DFT results

HSE06@PBE predicts that InTe in P-6m2 has a calculated VBM–CBM gap of 0.73 eV. Experimentally, InTe (I4/mcm) has a band gap of 0.22 eV (polycrystal, optical absorption).

DFT-PBEsol predicts that β-NaFeO2-type MgSiN2 (+1% equibiaxial strain in (010)) has a lattice parameter along the a axis of 5.329 Å, a b-axis length of 6.416 Å, a c of 5.044 Å, a mass per unit volume of 3.097 g/cm³, a nearest-neighbor distance averaged over all atoms of 1.832 Å and a shortest bond length from Mg to its first coordination sphere of 2.077 Å. Experiment gives MgSiN2 (Pna21) a = 5.282, b = 6.459, c = 4.986 Å (293 K, powder XRD, on the paper's own axes). Experiment gives unstrained MgSiN2 (Pna21) a density of 3140 kg/m³ (ceramic, 300 K).

MACE-MPA-0 (machine-learned potential) predicts that SnTiPb2O6 in Amm2 has a lowest optical-branch frequency at the BZ center (negative for an imaginary mode) of -70.17 cm-1.

DFT-PBE predicts that 8H-ZnS in P63mc has a calculated VBM–CBM gap of 2.03 eV. In the lab, it shows a band gap of 3.83 eV (8H).

PET-OMat-S (machine-learned potential) gives Fe3Co2Ni in P-3m1 (remark: without LO-TO splitting) a top zone-centre optical mode of 253 cm-1.

PET-OMat-S (machine-learned potential) predicts that ordered Ga0.2Sc0.8N in R-3m has a single-crystal elastic constant C44 of 87.88 GPa, a polycrystalline Poisson's ratio ν (Hill average) of 0.269, a longitudinal wave velocity of the polycrystalline aggregate of 8.481 km s⁻¹, a shear sound speed (polycrystalline) of 4.767 km s⁻¹ and a Debye temperature from elastic constants of 706.1 K.

GFN1-xTB (tight binding) gives AlB5N6 in R3 (6 GPa) (remark: doubtful) an electron effective mass m* of 2.27 m_e.

PBE+D4 predicts that CdI2-type MgI2 has a compression modulus of 18 GPa.

DFT-PBE gives CoMnCaP2 in I-4m2 (remark: doubtful: it includes the strain energy of another functional's geometry) an E_form of -0.80 eV atom⁻¹.

DFT-r2SCAN gives ordered AlAs0.25Sb0.75 in R3m (+3% equibiaxial strain in (0001)) (remark: without LO-TO splitting) a top zone-centre optical mode of 351 cm-1.

DFT (LDA) predicts that a sheet of WSSe (remark: doubtful) has an EA of 3.49 eV.

PBEsol+D3(BJ) predicts that BiTeCl in P6_3mc has a lowest optical-branch frequency at the BZ center (negative for an imaginary mode) of 25.48 cm-1.

DFT-PBEsol predicts that TiHfSr2O6 in P4mm (+3% equibiaxial strain in (001)) has an E(ε) − E(0) of 23.79 meV/atom and a mean in-plane stress σ∥ (positive = tensile) of 9.604 GPa.

DFT-PBE predicts that Sn2AuAg2Cu in P-3m1 has a calculated VBM–CBM gap of 0.00 eV.

PBE+D3 predicts that Ba3Cd3SiGe2 in R32 has a near-Fermi-level density of states (DOS, window half-width ≈ 0.2 eV) of 0.345 states/eV per atom.

DFT-r2SCAN gives hcp Cd (6 GPa) a lowest optical-branch frequency at the BZ center (negative for an imaginary mode) of 52.40 cm-1.